DFT results

Calculations on RbLiZnTe2 (I-4m2) with DFT-PBEsol yield an elastic constant C33 of 35.75 GPa, an elastic constant C44 of 11.05 GPa, a Poisson's ratio (Hill average) of 0.257, a longitudinal speed of sound in a polycrystal of 2.931 km/s, a transverse speed of sound in a polycrystal of 1.676 km/s and an elastic Debye temperature of 181.0 K.
With PET-MAD-S 1.6 (machine-learned potential), we obtain for Nb$_3$FeCu (No. 69) (biaxially strained by -1.5% in the (001) plane) an energy relative to the unstrained cell of 4.826 meV/atom and a mean in-plane stress, positive in tension of -3.182 GPa.
As measured, unstrained Al2SiO5 (P-1) has a volume of 9.19 Å³/atom (diffraction). Calculations on kyanite (Al$_2$SiO$_5$) (+3% strain applied along the [010] axis) with DFT-PBEsol yield a volume of 9 Å³ per atom.
Calculations on CaSn$_2$ZnO$_4$ (No. 44) with HSE06+D3 yield a density of 4.997 g/cm³, a mean distance to the nearest neighbour of 2.091 Å, a lattice constant a of 5.491 Å, a lattice constant b of 5.605 Å, a lattice constant c of 8.785 Å and a mean distance from the Ca site to its 4 nearest neighbours of 2.272 Å.
With AK13, we obtain for GaAlBAs$_3$ (No. 8) a mean electron effective mass of 0.31 electron masses.
As measured, MoO3 (orthorhombic alpha-MoO3, Pnma) has a smallest direct gap of 3.2 eV (nanostructure, diffuse reflectance spectroscopy). With M06, we obtain for MoO3-II (P21/m) (-0.5% biaxial strain in the (001) plane) a computed smallest direct gap of 4.994 eV and a median energy of the optical transitions of 8.219 eV.
With WC, we obtain for MnPtNiIn (No. 216) (under 4 GPa pressure) a density of states within about 0.2 eV of the Fermi level of 0.588 states/eV per atom, a mean Fermi velocity of 5.294 10⁵ m/s, a spin polarisation near the Fermi level of -28.11 % and a largest spin moment on one atom of 3.586 μB.
With DFT-PBEsol, we obtain for K$_2$LiScBr$_6$ (No. 124) a formation energy of -1.8 eV per atom.